DFT results

| Crystal | Symmetry | System | experimental value | Functional | Remark | Result |
|---|---|---|---|---|---|---|
| WHo6O12 | #148 | - | volume = 13.48 Å³/atom (diffraction) | r²SCAN+rVV10 | - | cell volume per atom 13.1 A^3/atom |
| La3Bi2Se | P-3m1 | (10-12) surface | - | GGA-PBEsol | - | workfunction 3.30 eV |
| VMg2O3 | #164 | - | - | Boltzmann equation in r²SCAN | - | fraction of the phonon thermal conductivity carried by interband tunneling at room temperature (r2SCAN BTE) 0.83 %; mean relative phonon linewidth at room temperature (r2SCAN) 0.6 % |
| W2Bi3SbO12 | #1 | - | - | r2SCAN meta-GGA | - | cell volume per atom 13.9 A^3/atom |
| UScBa2O6 | #225 | - | - | r2SCAN meta-GGA | the magnetic order is undecided | highest magnetic moment on any atom 0.88 μB; magnetization 0.00 T; energy gain of the FM state over the most stable alternative spin configuration 0.0 meV per magnetic atom |
| Nb2ScO6(11-1) surface | #14 | - | - | r2SCAN meta-GGA | - | surface formation energy 0.73 J/m^2 |
| KTaO3 | Pm-3m | - | smallest direct gap = 4.35 eV (single crystal, spectroscopic ellipsometry), density = 7.012 g/cm³ (cubic perovskite) | HSE06 hybrid DFT | - | theoretical Eg^dir 4.24 eV; theoretical density 7.03 g cm⁻³; energy relative to competing phases -65 meV/atom |
| HgIn4Te3 | P2/c | (10-1) surface | - | r2SCAN meta-GGA | - | workfunction 4.30 eV |
| Pr3PbTe2 | #71 | - | - | r²SCAN+rVV10 | - | theoretical density 7.35 g cm⁻³; energy relative to competing phases -7 meV/atom; total density of states (TDOS) at EF 0.32 per eV per atom |
| Zn3PdHo4 | #123 | - | - | r²SCAN, harmonic | - | RMS displacement of Zn along one axis at 298 K (r2SCAN) 0.116 Å |
| IrSnSe | #14 | - | - | r2SCAN meta-GGA | - | theoretical density 10.59 g cm⁻³; energy relative to competing phases 11 meV/atom; cohesive energy 4.76 eV atom⁻¹ |
| chalcopyrite CuGaS2 | I-42d | - | - | ensemble Monte Carlo (on r²SCAN's valleys corrected by HSE06) | - | average electron velocity over the first 50 nm at 100 kV/cm and 600 K 1.84 10⁷ cm/s; v_drift (electrons, F = 100 kV/cm, T = 600 K) 0.79 10⁷ cm/s |
| HfZrTi2P2 | I4mm | - | - | Ziman's formula (on r²SCAN's electron-phonon coupling, with PBEsol's spin-orbit correction) | - | phonon-limited TCR at room temperature 0.401 % per K |
| V2NbO7 | #205 | - | - | r2SCAN meta-GGA | - | theoretical density 3.05 g cm⁻³; energy relative to competing phases 34 meV/atom; cohesive energy 6.23 eV atom⁻¹ |
| murdochite-type MnMg6O8 | - | - | - | r²SCAN+U | - | B0 152 GPa |
| Hf3MgN4(100) surface | #221 | - | - | GGA-PBEsol | - | surface formation energy 1.61 J/m^2 |
| stannite ZnCu2SiTe4 | - | - | - | AMSET without the carriers' screening of phonons (r²SCAN's bands fitted to HSE06's, with spin-orbit coupling) | - | AMSET thermopower at n = 10¹⁹ cm⁻³ and T = 600 K -283 uV/K; electron POP scattering rate at 600 K (undoped crystal) 26.4 per ps |
| ordered Hg0.75Cd0.25Te | #215 | - | - | HSE06 hybrid DFT | - | theoretical Eg^dir 0.33 eV; theoretical Eg (with SOC) 0.00 eV |
| scheelite-type barium tungsten oxide | - | - | highest zone-centre phonon = 924 cm⁻¹ (scheelite, tetragonal, powder, Raman) | r2SCAN meta-GGA | without LO-TO splitting | highest-frequency Γ mode without LO–TO splitting 938 cm-1 |
| MnFeGe | P-3m1 | - | - | r²SCAN+DMFT at 600 K with a fixed double counting, paramagnetic, with an assumed rate for phonons | - | DMFT resistivity in the paramagnetic state at 600 K 174 uOhm cm; paramagnetic-state thermoelectric power at 600 K from dynamical mean-field theory -8 uV/K |
| AlBa3O5 | #140 | - | - | r2SCAN meta-GGA | - | E_f -2.84 eV atom⁻¹ |
| CdBi4Se7 | #12 | - | - | r²SCAN+rVV10 | - | cell volume per atom 28.0 A^3/atom |
| infinite-layer SrFeO2 | P4/mmm | (102) surface | - | r2SCAN meta-GGA | - | surface formation energy 1.06 J/m^2 |
| Ni5Fe2Zr2(001) surface | #12 | - | - | r2SCAN meta-GGA | - | workfunction 4.77 eV |